DFT results

crystal & space group & case & method & remark & result & experiment \\
\hline
tetragonal Sr$_{2}$ZrSnO$_{6}$ & No. 83 & (110) biaxial strain, ε = +1% & PET-OMat-S (machine-learned potential) & - & E(ε) − E(0) 2.707 meV atom⁻¹; mean biaxial stress (tension positive) 3.049 GPa & - \\
monoclinic MnFe$_{7}$ & No. 10 & (001) biaxial strain, ε = +2% & PET-OMat-S (machine-learned potential) & - & E(ε) − E(0) 7.836 meV atom⁻¹; mean biaxial stress (tension positive) 5.384 GPa & - \\
trigonal SnSi$_{4}$C$_{5}$ & No. 156 & biaxially strained by +1.5% in the (11-20) plane, cell otherwise fixed & GFN1-xTB (tight binding) & without LO-TO splitting & highest-frequency Γ mode without LO–TO splitting 823 cm^-1 & - \\
tetragonal WTiGe$_{2}$Si$_{2}$ & No. 99 & - & DFT (PBEsol) & - & formation energy per atom -0.33 eV/atom & - \\
hexagonal lithium niobite (LiNbO$_{2}$) & No. 194 & biaxially strained by +3% in the (0001) plane, cell otherwise fixed & MACE-MPA-0 (machine-learned potential) & without LO-TO splitting & highest-frequency Γ mode without LO–TO splitting 508 cm^-1 & - \\
monoclinic Cd$_{2}$WMoO$_{8}$ & No. 3 & uniaxial strain ε = +2.4% along [001] & MACE-MPA-0 (machine-learned potential) & - & atomic volume 13.4 Å^3/atom & - \\
monoclinic CoPdSi$_{2}$ & No. 4 & biaxially strained by -4.5% in the (001) plane, cell otherwise fixed & DFT (PBEsol) & - & DOS near E$_{F}$ (about ±0.2 eV) 0.364 states/eV per atom; E(ε) − E(0) 81.25 meV atom⁻¹; mean biaxial stress (tension positive) -26.87 GPa & - \\
monoclinic GaB$_{4}$P$_{5}$ & No. 8 & sheared by +2.4% between the [001] and [010] axes & PET-MAD-S 1.6 (machine-learned potential) & - & E(ε) − E(0) 2.557 meV atom⁻¹; shear stress 2.650 GPa & - \\
wurtzite indium arsenide & No. 186 & - & DFT (PBEsol) & - & incompressibility 55 GPa & InAs (F-43m): bulk modulus 57.94 GPa \\
orthorhombic lithium niobate (LiNbO$_{3}$) & No. 62 & - & DFT (PBE) & - & calculated minimum direct band gap 2.643 eV & LiNbO3 (R3c): smallest direct gap 4.0 eV (single crystal, 298 K, direct transition) \\
cubic In$_{4}$Se$_{3}$S & No. 221 & uniaxial strain ε = +1.5% along [111] & PET-OMat-S (machine-learned potential) & without LO-TO splitting & highest-frequency Γ mode without LO–TO splitting 130 cm^-1 & - \\
tetragonal CaPbHf$_{2}$O$_{6}$ & No. 123 & - & WC & - & calculated energy band gap 3.17 eV & - \\
orthorhombic Ca$_{2}$ZnO$_{3}$ & No. 71 & - & HSE06@PBE & - & calculated minimum direct band gap 4.368 eV & - \\
rhombohedral Sr$_{3}$Mo$_{2}$O$_{9}$ & No. 167 & - & DFT-LDA & - & atomic volume 12.5 Å^3/atom & - \\
tetragonal CuInGeSe$_{4}$ & No. 82 & (001) biaxial strain, ε = -1% & DFT (PBEsol) & doubtful & mean biaxial stress (tension positive) -0.300 GPa & - \\
rhombohedral ScInO$_{3}$ & No. 155 & (0001) biaxial strain, ε = +3% & SevenNet-0 (machine-learned potential) & - & atomic volume 13.0 Å^3/atom & - \\
monoclinic HZO (HfZrO$_{4}$) & No. 7 & (100) biaxial strain, ε = +2% & MACE-MPA-0 (machine-learned potential) & - & E(ε) − E(0) 10.46 meV atom⁻¹; mean biaxial stress (tension positive) 6.637 GPa & - \\
orthorhombic copper aluminum oxide (CuAlO$_{2}$) & No. 36 & at 2.5 gigapascals & DFT (PBEsol) & - & length of lattice vector a 3.045 Å; unit cell dimension b 5.631 Å; unit-cell parameter c 9.781 Å; mass density 4.852 g/cc; mean nearest-neighbour distance 1.799 Å; average distance from the Al site to its 4 nearest neighbors 1.832 Å & CuAlO2 (rhombohedral, R-3m) at ambient pressure: density 5.104 g/cm³ (X-ray) \\
monoclinic Al$_{4}$N$_{3}$F$_{3}$ & No. 5 & (001) biaxial strain, ε = +2% & PET-OMAD-S+D3(BJ) (machine-learned potential) & - & E(ε) − E(0) 8.002 meV atom⁻¹; mean biaxial stress (tension positive) 6.433 GPa & - \\
Nb5C6 & P63/mcm & - & DFT (PBEsol) & - & atomic volume 11.7 Å^3/atom & - \\
tetragonal Ca$_{6}$As$_{2}$Cl$_{3}$Br$_{3}$ & No. 115 & - & SevenNet-0 (machine-learned potential) & - & ΔE vs. Pmmm order -2.653 meV atom⁻¹ & - \\
tetragonal La$_{2}$AuZn & No. 123 & - & PET-OMat-S (machine-learned potential) & - & Voigt–Reuss–Hill shear modulus 19.41 GPa; VRH Young's modulus 51.69 GPa; c$_{11}$ 81.61 GPa; c$_{12}$ 44.86 GPa; c$_{13}$ 40.27 GPa; c$_{33}$ 57.19 GPa & - \\
trigonal Ge$_{2}$Si$_{5}$C$_{5}$ & No. 156 & at 1 gigapascals & DFT-LDA & - & DOS near E$_{F}$ (about ±0.4 eV) 0.207 states/eV per atom & - \\
orthorhombic Al$_{2}$B$_{2}$N$_{3}$P & No. 38 & - & PET-OMAD-S (machine-learned potential) & - & atomic volume 9.9 Å^3/atom & - \\
cubic strontium hafnate & - & - & HSEsol & - & calculated minimum direct band gap 5.581 eV & SrHfO3 (Pnma): band gap 6.1 eV (film, spectroscopic ellipsometry) \\
orthorhombic Pb$_{3}$Si$_{5}$ & No. 38 & sheared by +1.2% between the [001] and [010] axes & DFT-LDA & - & DOS near E$_{F}$ (about ±0.2 eV) 0.261 states/eV per atom & - \\
NbW2Si6 & C222 & - & DFT (PBEsol) & - & length of lattice vector a 4.670 Å; unit cell dimension b 8.035 Å; unit-cell parameter c 6.535 Å; mass density 8.520 g/cc; mean nearest-neighbour distance 2.544 Å; distance from silicon to the closest atom in its first coordination shell 2.532 Å & - \\
orthorhombic GeSiO$_{4}$ & No. 65 & (001) biaxial strain, ε = +2% & HSE06@PBE & - & calculated energy band gap 4.79 eV & - \\
rhombohedral ScGaN$_{2}$ & No. 166 & - & DFT (PBE) & - & atomic volume 10.6 Å^3/atom & - \\
trigonal zirconium ditelluride (ZrTe$_{2}$) & No. 164 & - & DFT-LDA & without LO-TO splitting & highest-frequency Γ mode without LO–TO splitting 223 cm^-1 & - \\
rhombohedral Sc$_{3}$In$_{2}$N$_{5}$ & No. 166 & (0001) biaxial strain, ε = -3% & DFT (PBEsol) & - & harmonic mean of the directional hole effective masses 0.399 mₑ; E(ε) − E(0) 32.27 meV atom⁻¹; mean biaxial stress (tension positive) -15.14 GPa & - \\
tetragonal Pt$_{5}$InPb & No. 123 & - & r2SCAN meta-GGA & - & calculated energy band gap 0.00 eV & - \\